Calculated properties

GLLB-SC run on ordered Cd0.25Zn0.75Se (Pmm2, orthorhombic), +3.6% equibiaxial strain in (100) finished: theoretical smallest direct gap = 1.249 eV; vs lab value: Cd0.25Zn0.75Se (alloy, F-43m): band gap 2.46 eV (film, 15 K, photoluminescence)
DFT-r2SCAN run on GeO8Sn2Zr (Cmm2, orthorhombic) finished: volume = 12 Å³ per atom
DFT-PBE run on Re4Co3B4 (rhenium cobalt boride) (P4/mbm, tetragonal) finished: lattice constant a = 5.295 Å, lattice constant c = 7.969 Å
PBE+SOC run on ordered GaSe0.25S0.75 (Pm, monoclinic) (remark: doubtful: it includes the strain energy of another functional's geometry) finished: formation energy = -0.6 eV per atom